Simulation summary

triclinic C<sub>18</sub>H<sub>20</sub>N<sub>8</sub>NiO<sub>2</sub> (space group #2)
functional: r2SCAN+rVV10
volume: 9.1 Å³/atom

Zr4Nb2Ga3C3 (space group C2/c)
functional: r²SCAN
volume: 16.0 Å³/atom

hexagonal Cr<sub>3</sub>Ta<sub>4</sub> (space group #191)
functional: r²SCAN
volume: 15.4 Å³/atom

tetragonal CuNbSc<sub>2</sub> (space group #123)
functional: r²SCAN
volume: 18.7 Å³/atom

rhombohedral Al<sub>7</sub>Au<sub>3</sub>Ce (space group #167)
functional: r²SCAN
volume: 18.3 Å³/atom
measured: volume 18.19 Å³/atom (diffraction)

tetragonal Hf<sub>3</sub>ScAs<sub>4</sub> (space group #139)
functional: r²SCAN
volume: 19.8 Å³/atom

monoclinic InMnPbBr<sub>5</sub> (space group #15)
functional: r2SCAN+U+rVV10
volume: 35.3 Å³/atom

orthorhombic Ir<sub>3</sub>RhNb<sub>2</sub> (space group #65)
functional: r²SCAN
volume: 15.2 Å³/atom

tetragonal Pt<sub>6</sub>RhMn (space group #123)
functional: r²SCAN
volume: 15.0 Å³/atom

cubic IrYbF<sub>6</sub> (space group #225)
functional: r²SCAN
volume: 17.7 Å³/atom

MgGaAlO4 (space group P4122)
functional: r²SCAN
volume: 9.7 Å³/atom

Li3Ca2NbO6 (space group C2/m)
functional: r²SCAN
volume: 11.4 Å³/atom

trigonal Pa<sub>2</sub>AsON (space group #156)
functional: r²SCAN
volume: 17.8 Å³/atom

monoclinic C<sub>20</sub>H<sub>8</sub>N<sub>2</sub>S<sub>4</sub> (space group #14)
functional: r2SCAN+rVV10
volume: 11.4 Å³/atom
measured: volume 11.75 Å³/atom (173 K, diffraction)

AgPtIO6 (space group P-31c)
functional: r²SCAN
volume: 13.3 Å³/atom

tetragonal AlPS<sub>4</sub> (aluminium thiophosphate) (space group #112)
functional: r2SCAN+rVV10
volume: 24.1 Å³/atom
measured: AlPS4 (P222): volume 23.99 Å³/atom (diffraction)